First-principles data

Q: What does MS2 give for zinc-blende HgSe [F-43m]?
A: The volume is 29.1 Å³/atom.
As measured, HgSe (F-43m) has a volume of 28.07 Å³/atom (diffraction).

Task: estimate the PBEsol, Reuss's bound at 300 K, on the crystal relaxed again in that result for cubic hafnium(IV) nitride [I-43d, #220].
Answer: bulk modulus 236 GPa
Experiment gives it a bulk modulus of 227 GPa (powder, compression measurements).

Q: What does B3LYP give for scheelite-type strontium molybdate?
A: The calculated band gap is 5.62 eV.

Task: estimate the BLYP result for FeSi2 [Cmce].
Answer: formation energy -0.17 eV/atom
In the lab, FeSi2 (Cmce) shows a formation enthalpy of -81.17 kJ/mol, or -0.2804 eV/atom (beta-lebanite).

Q: What does PET-OMat, Reuss's bound at 300 K, on a structure that the potential relaxed and DFT didn't give for Ni3V2O8 [Cmce]?
A: The bulk modulus is 119 GPa.
As measured, Ni3V2O8 (Cmce) has a bulk modulus of 143 GPa (powder, high-pressure X-ray diffraction to 7.6 GPa).

Q: What does PBE0 give for calcium magnesium metasilicate diopside?
A: The calculated least direct gap is 7.73 eV.

Task: estimate the HSEsol result for wurtzite zinc oxide.
Answer: bulk modulus 158 GPa
In experiments on it, the bulk modulus is 142.4 GPa (wurtzite).

Task: estimate the DD-r²SCANH with spin-orbit coupling result for BaCuTeF [P4/nmm, #129] (r2SCAN-optimized structure).
Answer: calculated least direct gap 2.07 eV
In the lab, it shows a band gap of 2.3 eV (P4/nmm, 298 K, bulk).

Q: What does HSEsol give for beta-silver telluride?
A: The volume is 22.1 Å³/atom.
As measured, Ag2Te (P21/c) has a volume of 22.61 Å³/atom (diffraction).

Q: What does r²SCANh give for KIn(TeO3)2 [Pnma, #62]?
A: The calculated least direct gap is 4.07 eV.

Q: What does r2SCAN give for α-beryllium hydride?
A: The isotropic shear modulus is 25.7 GPa, the isotropic Young's modulus is 58.1 GPa, the isotropic Poisson's ratio is 0.130, the elastic constant C11 is 48.1 GPa, the elastic constant C12 is 2.1 GPa and the elastic constant C13 is 2.5 GPa.

Task: estimate the r2SCAN result for rutile-type chromium dioxide.
Answer: formation energy -2.20 eV/atom
As measured, it has a formation enthalpy of -598 kJ/mol, or -2.066 eV/atom (298 K).

Task: estimate the PBE result for Tl2Te (thallium(I) telluride) [C2/c, #15].
Answer: lattice constant a 16.275 Å, lattice constant b 9.204 Å, lattice constant c 32.264 Å and cell angle β 98.53 degrees

Q: What does SCAN give for BiSeI (bismuth selenoiodide) [Pnma, #62]?
A: The lattice constant a is 8.879 Å, the lattice constant b is 4.235 Å and the lattice constant c is 11.009 Å.
Experiment gives it a = 8.707, b = 4.22, c = 10.584 Å (on the paper's own axes).

Q: What does rVV10 give for NiAs-type PtSn?
A: The formation energy is -0.53 eV/atom.
As measured, it has a formation enthalpy of -117.2 kJ/mol (298 K, direct calorimetry).

Q: What does PBE give for perovskite potassium nickel trifluoride [Pm-3m, #221]?
A: The elastic constant C33 is 138 GPa, the elastic constant C44 is 33.5 GPa and the elastic constant C66 is 33.5 GPa.